| Compound | Symmetry | System | Functional | Remark | Result | observed |
|---|---|---|---|---|---|---|
| Ca$_{2}$ZrSnN$_{4}$ | No. 10 | - | r²SCAN | - | lattice constant a 5.761 Å; lattice constant b 3.300 Å; lattice constant c 5.947 Å; density 5.403 g/cm³; mean distance to the nearest neighbour 2.300 Å; β of the conventional cell 109.8 ° | - |
| Au$_{2}$In$_{2}$SnBi | No. 160 | - | r²SCAN | - | lattice constant a 4.646 Å; lattice constant c 24.52 Å | - |
| chalcopyrite MgSiP2 | I-42d | In substituting for Mg, 1 in 10 | r²SCAN | - | lattice constant a 5.707 Å; lattice constant c 10.25 Å; mean distance from the doped site to its 4 nearest neighbours 2.575 Å; change in volume per atom 0.047 % | - |
| orthorhombic AgCNS | - | Co-for-Ag substitution (Co$_{Ag}$), site fraction 1/8 | r²SCAN | - | lattice constant a 6.833 Å; lattice constant b 11.13 Å; lattice constant c 4.143 Å; mean distance from the doped site to its nearest neighbour 1.893 Å; change in volume per atom -2.861 % | - |
| Zr2S3Te | C2/m | As substituting for S (site 2 of 3), 1 in 18 | r2SCAN+D3(BJ) | - | lattice constant a 14.18 Å; lattice constant b 3.710 Å; lattice constant c 13.02 Å; mean distance from the doped site to its 3 nearest neighbours 2.625 Å; change in volume per atom -0.230 % | - |
| Mn2CoGe | F-43m | Rh substituting for Ge, 1 in 8 | r²SCAN | - | lattice constant a 5.909 Å; mean distance from the doped site to its 8 nearest neighbours 2.599 Å; change in volume per atom -1.921 % | - |
| ScHfRhCo | No. 216 | Ir-for-Rh substitution (Ir$_{Rh}$), site fraction 1/8 | r²SCAN | - | lattice constant a 6.411 Å; mean distance from the doped site to its 8 nearest neighbours 2.775 Å; change in volume per atom 0.086 % | - |
| Th2Zn17-type Y$_{2}$Co$_{17}$ | - | Ru-for-Co substitution (Ru$_{Co}$) (14-fold site), site fraction 1/34 | r²SCAN | - | lattice constant a 8.285 Å; lattice constant c 12.14 Å; mean distance from the doped site to its 14 nearest neighbours 2.652 Å; change in volume per atom 0.795 % | - |
| keithconnite (Pd$_{20}$Te$_{7}$) | - | - | r²SCAN | - | lattice constant a 11.96 Å; lattice constant c 11.25 Å | a = 11.45, c = 11.4 Å (keithconnite, trigonal) |
| La₂NiRuO₆ | No. 14 | Fe substituting for Ni (Fe_Ni), site fraction 1/4 | r²SCAN | - | lattice constant a 5.542 Å; lattice constant b 5.621 Å; lattice constant c 9.636 Å; mean distance from the doped site to its 6 nearest neighbours 2.018 Å; change in volume per atom 0.071 % | - |
| Ga$_{5}$N$_{3}$P$_{2}$ | No. 160 | Eu-for-Ga substitution (Eu$_{Ga}$) (site 3 of 5), site fraction 1/15 | PBEsol | doubtful: the cell's symmetry or starting geometry may have kept it from a lower structure | lattice constant a 3.387 Å; lattice constant c 44.57 Å; mean distance from the doped site to its nearest neighbour 2.246 Å; change in volume per atom 1.265 % | - |
| ditungsten boride | No. 140 | - | r²SCAN | - | lattice constant a 5.563 Å; lattice constant c 4.756 Å | a = 5.56, c = 4.74 Å (CuAl2 type (C16)) |
| NbNi$_{9}$Cu$_{2}$ | No. 123 | Mo-for-Nb substitution (Mo$_{Nb}$), site fraction 1/4 | r²SCAN | - | lattice constant a 3.561 Å; lattice constant c 10.52 Å; mean distance from the doped site to its 12 nearest neighbours 2.514 Å; change in volume per atom -0.371 % | - |
| Zr$_{2}$TiVN$_{4}$ | No. 160 | Cr-for-vanadium substitution (Cr$_{V}$), site fraction 1/4 | r²SCAN | doubtful: the cells may be in different spin or electronic states, so their differences needn't come from the stated change | lattice constant a 3.138 Å; lattice constant c 30.12 Å; mean distance from the doped site to its 6 nearest neighbours 2.122 Å; change in volume per atom 1.399 % | - |
| V$_{12}$MnAl$_{3}$ | No. 47 | - | r²SCAN | - | lattice constant a 4.727 Å; lattice constant b 4.744 Å; lattice constant c 9.504 Å | - |
| CoNi2CuAl4 | R-3m | Ag substituting for Ni, 1 in 8 | r²SCAN | - | lattice constant a 4.089 Å; lattice constant c 20.12 Å; mean distance from the doped site to its 14 nearest neighbours 2.727 Å; change in volume per atom 2.254 % | - |
| Li$_{4}$SrAs$_{2}$ | No. 166 | S-for-As substitution (S$_{As}$), site fraction 1/14 | r²SCAN | - | lattice constant a 4.379 Å; lattice constant c 24.09 Å; mean distance from the doped site to its 7 nearest neighbours 2.699 Å; change in volume per atom -0.847 % | - |
| Na2WO4 | Fd-3m | - | PBEsol | - | lattice constant a 9.122 Å | a = 9.13 Å (298 K, time-of-flight neutron powder diffraction) |
| Pb$_{4}$Sn$_{2}$S$_{3}$Se$_{3}$ | No. 1 | Ge-for-Pb substitution (Ge$_{Pb}$) (site 4 of 4), site fraction 1/8 | PBEsol | - | lattice constant a 4.194 Å; lattice constant b 7.239 Å; lattice constant c 11.08 Å; mean distance from the doped site to its 6 nearest neighbours 2.852 Å; change in volume per atom -1.608 % | - |
| zinc orthotitanate | No. 95 | Hf-for-Ti substitution (Hf$_{Ti}$), site fraction 1/4 | r²SCAN | - | lattice constant a 6.044 Å; lattice constant c 8.439 Å; mean distance from the doped site to its 6 nearest neighbours 2.075 Å; change in volume per atom 2.212 % | - |
| Sr$_{3}$Zn$_{11}$ | No. 71 | Ta-for-Sr substitution (Ta$_{Sr}$) (17-fold site), x_Ta = 16.7% | PBEsol | - | lattice constant a 4.430 Å; lattice constant b 8.668 Å; lattice constant c 13.24 Å; mean distance from the doped site to its 17 nearest neighbours 3.122 Å; change in volume per atom -5.171 % | - |
| YHfCu$_{4}$ | No. 123 | Ag-for-Cu substitution (Ag$_{Cu}$) (10-fold site), x_Ag = 6.25% | r²SCAN | - | lattice constant a 3.367 Å; lattice constant c 8.645 Å; mean distance from the doped site to its 10 nearest neighbours 2.815 Å; change in volume per atom 1.579 % | - |
| NiSeS | No. 198 | - | r²SCAN | - | lattice constant a 5.764 Å; density 5.886 g/cm³; mean distance to the nearest neighbour 2.296 Å; shortest distance between two atoms 2.262 Å | - |
| Ti5Si4 | P41212 | Ga substituting for Si (site 2 of 2), 1 in 16 | r²SCAN | - | lattice constant a 6.701 Å; lattice constant c 12.16 Å; mean distance from the doped site to its 9 nearest neighbours 2.679 Å; change in volume per atom 0.542 % | - |
| zinc aluminate spinel | No. 227 | Hf-for-Al substitution (Hf$_{Al}$), site fraction 1/16 | r²SCAN | - | lattice constant a 8.156 Å; mean distance from the doped site to its 6 nearest neighbours 2.086 Å; change in volume per atom 2.855 % | - |
| NaO3Cl | P213 | Li substituting for Na, 1 in 8 | r²SCAN | - | lattice constant a 6.490 Å; mean distance from the doped site to its 6 nearest neighbours 2.271 Å; change in volume per atom -2.232 % | - |
| SnSiC$_{2}$ | No. 160 | Al-for-Sn substitution (Al$_{Sn}$), site fraction 1/7 | r²SCAN | - | lattice constant a 3.283 Å; lattice constant c 17.18 Å; mean distance from the doped site to its 3 nearest neighbours 1.965 Å; change in volume per atom -2.191 % | - |
| KZnSb | No. 187 | - | r²SCAN | - | lattice constant a 4.510 Å; lattice constant c 5.367 Å | - |
| Ag$_{4}$Sn$_{2}$Se$_{5}$ | No. 2 | - | r²SCAN | - | lattice constant a 4.189 Å; lattice constant b 4.192 Å; lattice constant c 18.43 Å | - |
| WMoIr₃Co₃ | No. 187 | Pd substituting for Co (Pd_Co), site fraction 1/9 | r²SCAN | - | lattice constant a 5.384 Å; lattice constant c 4.283 Å; mean distance from the doped site to its 12 nearest neighbours 2.703 Å; change in volume per atom 1.283 % | - |
| MoN | P31c | Mg substituting for Mo (site 1 of 2), 1 in 24 | r²SCAN | - | lattice constant a 5.743 Å; lattice constant c 5.620 Å; change in volume per atom -0.093 % | - |
| RuPt2CuAl2 | P-4m2 | - | r²SCAN | - | lattice constant a 4.070 Å; lattice constant c 6.012 Å | - |